Simulation summary

Q: What does r2SCAN give for Zr3NiPt2ZnIn2 (Amm2)?
A: The optical reflectivity R at 450 nm is 51 %, the optical reflectivity R at 550 nm is 55 %, the optical reflectivity R at 633 nm is 56 % and the optical reflectivity R at 650 nm is 56 %.

Task: estimate the r2SCAN+rVV10 result for AuInZrTe3 (Cmcm).
Answer: electric field gradient (EFG) V_zz at indium nuclei 0.44 ×10²¹ V/m², quadrupole asymmetry parameter for indium 0.79, size of the In NMR quadrupolar coupling C_Q 8.21 MHz, highest-frequency In NQR line 1.30 MHz, electric field gradient (EFG) V_zz at zirconium nuclei -5.32 ×10²¹ V/m² and quadrupole asymmetry parameter for zirconium 0.63

Task: estimate the r2SCAN+U result for ZnNiFeO(PO4)2 (Pnma).
Answer: m*_h,b 0.65 m0 and hole eff. mass (a direction) 13 m0

Q: What does r2SCAN give for BiRhTe (P21/c)?
A: The plasma frequency ω_p is 2.34 eV, the root mean square (RMS) electron velocity on the Fermi surface is 4.76 ×10⁵ m/s, the λ × ρ_0 is 44.3 ×10⁻¹⁶ Ω m², the smallest principal plasma frequency is 2.03 eV, the plasma frequency along the direction where it is highest is 2.54 eV and the ρλ along the most favorable axis is 38.5 ×10⁻¹⁶ Ω m².

Task: estimate the r2SCAN result for LiGdSeS (R3m).
Answer: electron density-of-states effective mass 1.3 m0, CB effective density of states at 300 K 3.8e+19 cm^-3, E(next same-spin CB) − E(lowest CB) 0.00 eV, hole eff. mass 1.0 m0, m_dh* 2.6 m0 and effective density of states for holes at T = 300 K 1e+20 cm^-3

Task: estimate the r2SCAN result for YNiSi (P-6m2).
Answer: plasma frequency ω_p 5.18 eV, root mean square (RMS) electron velocity on the Fermi surface 4.58 ×10⁵ m/s, λ × ρ_0 9.43 ×10⁻¹⁶ Ω m², smallest principal plasma frequency 3.49 eV, plasma frequency along the direction where it is highest 5.85 eV and ρλ along the most favorable axis 8.06 ×10⁻¹⁶ Ω m²

Q: What does r2SCAN give for ZrPdPt4 (C2/m)?
A: The maximum ρλ over the transport axes is 14.0 ×10⁻¹⁶ Ω m².

Task: estimate the r2SCAN+U+rVV10 result for KCuCoCl5 (C2/c).
Answer: K 3p orbital occupancy per atom 6.0, occupied K 3p band center relative to the valence band maximum -11.77 eV, Cu 3d orbital occupancy per atom 9.4, occupied Cu 3d band center relative to the valence band maximum -2.15 eV, Co 3d orbital occupancy per atom 7.2 and occupied Co 3d band center relative to the valence band maximum -3.06 eV

Task: estimate the r2SCAN+rVV10 result for Li3PrPm2Te6 (C2/m).
Answer: first-neighbor distance r(Li–Te) 3.04 angstrom, first-neighbor distance r(Pm–Te) 3.14 angstrom and first-neighbor distance r(Pr–Te) 3.18 angstrom

Q: What does r2SCAN+rVV10 give for CsRbGeOS2 (C2/m)?
A: The Cs 5p orbital occupancy per atom is 6.0, the occupied Cs 5p band center relative to the valence band maximum is -7.15 eV, the Rb 4p orbital occupancy per atom is 6.0, the occupied Rb 4p band center relative to the valence band maximum is -9.95 eV, the Ge 4s orbital occupancy per atom is 0.9 and the occupied Ge 4s band center relative to the valence band maximum is -8.52 eV.

Q: What does r2SCAN give for HfIr (P21/m)?
A: The density of states at the Fermi level is 0.42 per eV per atom.

Q: What does r2SCAN+U give for ZnMnP2O7 (P-1)?
A: The Zn 3d orbital occupancy per atom is 10, the occupied Zn 3d band center relative to the valence band maximum is -5.25 eV, the Mn 3d orbital occupancy per atom is 5.1, the occupied Mn 3d band center relative to the valence band maximum is -2.29 eV, the P 3p orbital occupancy per atom is 1.1 and the occupied P 3p band center relative to the valence band maximum is -6.59 eV.

Q: What does HSE06 give for Pd3Te2 (Cmcm)?
A: The calculated band gap is 0.0 eV.

Task: estimate the r2SCAN result for Au5Sb3 (P4/mmm).
Answer: CIELAB lightness 90, redness (a*) 0.00, b* value 3 and chroma (C*_ab) 3

Task: estimate the r2SCAN result for CaN2 (I4/mmm).
Answer: shear modulus G 33.2 GPa, elastic modulus 88.4 GPa, Poisson's ratio (μ) 0.33, crystallographic density D_x 2.92 g/cm^3, B 82.5 GPa and Ranganathan–Ostoja-Starzewski anisotropy index 10
Experiment gives CaN2 (I4/mmm) a bulk modulus of 89 GPa (298 K, synchrotron powder XRD in a diamond-anvil cell).

Task: estimate the r2SCAN+rVV10 result for La4GeAs2 (I-42d).
Answer: La 5d orbital occupancy per atom 2.1, La 4f orbital occupancy per atom 0.2, centroid of the occupied La 4f PDOS (E_F = 0) -1.76 eV, Ge 4s orbital occupancy per atom 1.3, centroid of the occupied Ge 4s PDOS (E_F = 0) -7.88 eV and Ge 4p orbital occupancy per atom 2.9